Calculated properties

Crystal; Space group; Case; Theory; Remark; Result; expt.
ordered Si1.5Ge0.5C; Imm2; +1.6% uniaxial strain along [100]; DFT (PBEsol); -; computed band gap 0.0 eV; -
Z-phase CrNbN; -; -1.5% biaxial strain in the (001) plane; r2SCAN meta-GGA; -; lowest optical phonon at the zone centre (negative if imaginary) 145.3 cm⁻¹; -
Sc2Ge2Te5; P-3m1; +0.5% uniaxial strain along [1-100]; rev-vdW-DF2; -; mean transverse strain -0.123 %; -
ordered Ga0.75Al0.25As; P3m1; -; HSEsol; -; computed band gap 1.1 eV; Ga0.75Al0.25As (alloy, F-43m): band gap = 1.81 eV (film, 300 K, direct, reflectivity)
Bi2YGd; R-3m; on the lattice of GdYSb2; PBEsol+U; -; magnetic moment 1.8 μB per atom; -
W3S4Se2; -; freestanding sheet, +3% biaxial strain in its plane; DFT (PBEsol); -; "mean distance to the nearest neighbour 2.444 Å; height between the outermost atoms 3.235 Å; shortest distance from S to its first shell of neighbours 2.408 Å; longest distance from S to its first shell of neighbours 2.429 Å"; -
Sn5CdO6; Pmm2; -; DFT-LDA; doubtful; density of states within about 0.4 eV of the Fermi level 0.130 states/eV per atom; -
Y2MgGeS6; P-6m2; -; DFT-LDA; -; volume 22 Å³ per atom; -
PbMgLi2Ge2; R3m; -; PET-OMat-S (machine-learned potential); -; elastic constant C44 18.93 GPa; -
Cd2CuMn; P4/mmm; -2.4% biaxial strain in the (001) plane; MACE-MPA-0 (machine-learned potential); -; volume 17 Å³ per atom; -
ordered SrZr0.5Ti0.5O3; Pmm2; at 4 GPa; WC; doubtful; hole mass (harmonic mean over directions) 1.305 m_e; -
KTaO3; Pm-3m; -2% biaxial strain in the (001) plane; PET-OMat-S (machine-learned potential); -; volume 13 Å³ per atom; unstrained KTaO3 (Pm-3m): volume = 12.69 Å³/atom (298 K, diffraction)
Li2NaAs; Fm-3m; -; DFT-LDA; -; volume 15 Å³ per atom; -
Co2LaP2; I4/mmm; on the lattice of LaRu2P2; DFT (PBEsol); -; "mean distance to the nearest neighbour 2.465 Å; mean distance from the Co site to its 4 nearest neighbours 2.268 Å"; -
Li6In5Al; P3m1; at 5 GPa; DFT (PBE); -; "lattice constant a 4.646 Å; lattice constant c 11.31 Å; density 5.051 g/cm³; mean distance to the nearest neighbour 2.782 Å; shortest distance from In to its first shell of neighbours 2.739 Å; longest distance from In to its first shell of neighbours 3.363 Å"; -
ordered Ga0.5Al0.5As; Cm; -0.8% uniaxial strain along [100]; HSE06@PBE; -; computed band gap 1.9 eV; -
ScNbGa2; Pmmm; -; MACE-MPA-0 (machine-learned potential); -; formation energy -0.4 eV per atom; -
MgZnO2; Pmma; +2% biaxial strain in the (100) plane; HSE06@PBE; -; computed smallest direct gap 3.983 eV; MgZnO2 (alloy, P63mc): band gap = 4.5 eV (film)
ordered HfSSe0.5Te0.5; P3m1; on the lattice of Mo2S2SeTe; PBE+D3(BJ); -; "mean distance to the nearest neighbour 2.589 Å; mean distance from the Hf site to its 6 nearest neighbours 2.620 Å"; -
Bi2Sn2Ni3; Cm; +1% uniaxial strain along [100]; DFT (PBEsol); -; "density of states within about 0.2 eV of the Fermi level 0.446 states/eV per atom; energy relative to the unstrained cell 0.702 meV/atom; uniaxial stress, positive in tension 1.193 GPa"; -
PbTaCSn; R3m; -; rev-vdW-DF2; -; formation energy 0.5 eV per atom; -
AuCr2CoO4; C2/m; -; DFT (PBE); -; magnetic moment 1.0 μB per atom; -
Co8MoNb2Cu; P-4m2; -; MACE-MPA-0 (machine-learned potential); -; formation energy 0.0 eV per atom; -
Mg6CuS7; R-3m; -; DFT (PBE); -; "density 2.952 g/cm³; mean distance to the nearest neighbour 2.585 Å; lattice constant a 3.670 Å; lattice constant c 62.77 Å; mean distance from the Cu site to its 6 nearest neighbours 2.518 Å"; -
NbCuLi2O4; P-6m2; -; DFT (PBE); doubtful: it includes the strain energy of another functional's geometry; formation energy -1.7 eV per atom; -
HfC; Fm-3m; on the lattice of TiC; DFT (PBEsol); -; "mean distance to the nearest neighbour 2.149 Å; mean distance from the Hf site to its 6 nearest neighbours 2.149 Å"; -
Zn3PSb; Pmm2; -2.4% biaxial strain in the (001) plane; DFT (PBEsol); -; volume 20 Å³ per atom; -
MoS2; -; freestanding sheet; HSEsol; -; ionization energy 6.4 eV; -
AlScO3; C2/m; -1.5% biaxial strain in the (001) plane; DFT (PBEsol); doubtful; electron effective mass 1.33 electron masses; -
WY2O6; Cmce; on the lattice of Bi2WO6; DFT (PBE); doubtful; electron effective mass 0.44 electron masses; -
La2CoNi7Zn2; P-6m2; +1% biaxial strain in the (0001) plane; r2SCAN meta-GGA; -; "density of states within about 0.4 eV of the Fermi level 0.778 states/eV per atom; spin polarisation near the Fermi level -40.49 %; largest spin moment on one atom 1.554 μB"; -
SiSn; P63mc; -; DFT (PBE); -; volume 28 Å³ per atom; -